crystal & symmetry & case & theory & remark & result & experiment \\
\hline
NaCdFe2F9 & C2/c & - & PBE+U & - & net magnetic moment μ 0.00 μ_B/atom & - \\
In$_2$Al$_5$As$_7$ (indium aluminum arsenide) & I-4m2, tetragonal & - & PBEsol & - & a-axis length 4.099 Å; c-axis length 40.52 Å; density 4.337 g/cm³; mean nearest-neighbour distance 2.489 Å; minimum distance from As to its nearest neighbors 2.464 Å; longest center-to-vertex distance in the As coordination polyhedron 2.607 Å & - \\
Sn$_2$Ge$_2$SeTe$_3$ & Cm, monoclinic & - & r2SCAN & - & harmonic average of the effective mass of holes over crystal directions 0.252 m_0 & - \\
heazlewoodite (nickel subsulfide) & - & ε$_{biax}$ = +3.6% in the (11-20) plane & PBE & - & c-axis length 7.388 Å; density 5.690 g/cm³; mean nearest-neighbour distance 2.249 Å; minimum distance from Ni to its nearest neighbors 2.242 Å; longest center-to-vertex distance in the Ni coordination polyhedron 2.613 Å; relative change in the (11-20) interplanar spacing -3.202 % & unstrained Ni3S2 (heazlewoodite, R32): a = 5.741, c = 7.139 Å; unstrained Ni3S2 (hexagonal, R32): density 5.87 g/cm³ (298 K) \\
Ni$_2$TaSi (nickel tantalum silicide) & P4mm, tetragonal & - & PET-OMat-S (machine-learned potential) & - & bulk modulus B$_0$ 192 GPa & - \\
Hf$_5$SnN$_6$ (hafnium tin nitride) & C2/m, monoclinic & - & revPBE & doubtful: it includes the strain energy of another functional's geometry & formation energy from the elements -1.00 eV/atom & - \\
Heusler VNi2Sn & Fm-3m & - & PBEsol & - & density 8.988 g/cm³; mean nearest-neighbour distance 2.582 Å; a-axis length 5.964 Å; average distance from the Ni site to its 8 nearest neighbors 2.582 Å & a = 6.04 Å (L2_1) \\
Li$_2$AuPtCd$_4$ intermetallic & R3m, rhombohedral & - & PET-OMAD-S (machine-learned potential) & without LO-TO splitting & highest Γ-point phonon frequency 341 cm^-1 & - \\
BiSb$_3$Se$_3$Te$_3$ & R3m, rhombohedral & - & HSE03 & - & calculated electronic band gap 0.20 eV & - \\
ScInN$_2$ (scandium indium nitride) & P4/mmm, tetragonal & under uniaxial strain of -0.5% in the [001] direction & PET-MAD-S 1.6 (machine-learned potential) & - & lowest optical phonon frequency at Γ (imaginary shown as negative) 169.4 cm^-1 & - \\
RbFeHfF$_7$ (rubidium iron hafnium fluoride) & Cmcm, orthorhombic & - & PBE+U & - & largest on-site spin moment 3.800 μ_B & - \\
GeSi4C4Sn & P3m1 & -1.6% biaxial strain in the (11-20) plane & PBE & - & DOS near E$_F$ (about ±0.2 eV) 0.129 states/eV per atom; strain energy 7.135 meV atom⁻¹; average in-plane stress (tensile positive) -4.957 GPa & - \\
1T-TiSe2 & P-3m1 & at 3 GPa & PBE+D3(BJ) & without LO-TO splitting & highest Γ-point phonon frequency 331 cm^-1 & - \\
Ga2Al3P2As3 & Imm2 & -1% biaxial strain in the (100) plane & PBE & - & harmonic average of the effective mass of holes over crystal directions 0.339 m_0; strain energy 2.231 meV atom⁻¹; average in-plane stress (tensile positive) -1.556 GPa & - \\
YNbSe2Te2 & P-6m2 & - & PBE+D3(BJ) & - & DOS near E$_F$ (about ±0.4 eV) 0.846 states/eV per atom & - \\
Li$_4$HfCO$_6$ & C2, monoclinic & at a pressure of 16 GPa & PBEsol & - & calculated smallest direct gap 4.244 eV & - \\
V$_3$C$_2$F & P-4m2, tetragonal & - & PBEsol & - & net magnetic moment μ 0.24 μ_B/atom & - \\
h-BN & P63/mmc & +1.5% uniaxial strain along [0001] & rev-vdW-DF2 & - & strain energy 0.089 meV atom⁻¹; uniaxial normal stress (compression negative) 0.492 GPa & - \\
wurtzite cadmium telluride & - & - & PBE & - & atomic volume 36.6 Å^3/atom & CdTe (F-43m): volume 34.01 Å³/atom (diffraction) \\
TaNbCN & P3m1, trigonal & - & PET-MAD-S 1.6 (machine-learned potential) & - & atomic volume 13.6 Å^3/atom & - \\
Mn3RhN & Pm-3m & - & SevenNet-0 (machine-learned potential) & - & atomic volume 11.8 Å^3/atom & - \\
B2 YZn & Pm-3m, cubic & - & BLYP & - & atomic volume 23.6 Å^3/atom & volume 22.90 Å³/atom (diffraction) \\
Pt$_2$Ni$_2$GeSi$_3$ & P4mm, tetragonal & biaxially strained by +2% in the (001) plane, cell otherwise fixed & PBE & - & mean nearest-neighbour distance 2.359 Å; minimum distance from Pt to its nearest neighbors 2.407 Å; longest center-to-vertex distance in the Pt coordination polyhedron 3.018 Å & - \\
hcp rhenium & - & under uniaxial strain of -1.6% in the [1-100] direction & PBE & doubtful & lowest optical phonon frequency at Γ (imaginary shown as negative) 88.77 cm^-1 & - \\
Ga3AlAs4 & P3m1 & +1.5% uniaxial strain along [0001] & HSEsol & - & calculated smallest direct gap 1.291 eV & Ga0.75Al0.25As (alloy, F-43m): band gap 1.81 eV (film, 300 K, direct, reflectivity) \\
TaNbSe2Te2 & P3m1 & - & PBE & doubtful: it includes the strain energy of another functional's geometry & formation energy from the elements -0.60 eV/atom & - \\
Pd$_8$In$_2$Se (palladium indium selenide) & P4/mmm, tetragonal & - & PBE & - & DOS near E$_F$ (about ±0.4 eV) 0.347 states/eV per atom & - \\
KH$_2$PO$_3$S & Cm, monoclinic & - & PET-OMat-S+D3(BJ) (machine-learned potential) & - & atomic volume 14.1 Å^3/atom & volume 14.40 Å³/atom (293 K, diffraction) \\
ZrO2 & P42/nmc & - & LDA & - & arithmetic mean of the Voigt and Reuss shear moduli 85.61 GPa; Young's modulus (Voigt–Reuss–Hill average) 225.7 GPa; elastic constant C$_{11}$ 390.1 GPa; elastic constant C$_{12}$ 239.7 GPa; elastic constant C$_{13}$ 72.60 GPa & Young's modulus 210 GPa (tetragonal, ceramic, Y2O3-stabilised (Y-TZP)); ZrO2 (monoclinic, P21/c): shear modulus 97 GPa (polycrystal, extrapolated to zero porosity) \\
CuAu-ordered Ga$_2$AsP & P-4m2, tetragonal & ε$_{biax}$ = -4.5% in the (001) plane & GW (G₀W₀@LDA) & - & calculated smallest direct gap 1.830 eV & GaP0.5As0.5 (alloy, F-43m): smallest direct gap 2.04 eV (polycrystal, 1e+17 carriers per cm³, 300 K, electroreflectance) \\
lanthanum lutetium oxide (LaLuO$_3$) & Pnma, orthorhombic & under uniaxial strain of -1.5% in the [010] direction & PBE & - & calculated smallest direct gap 4.481 eV & LaLuO3 (Pnma): optical gap 5.6 eV (at an unstated temperature, on a single crystal) \\
HfSnS$_4$ (hafnium tin sulfide) & P3m1, trigonal & ε$_{biax}$ = +2% in the (0001) plane & PBE & - & average electron effective mass 0.59 m_0 & - \\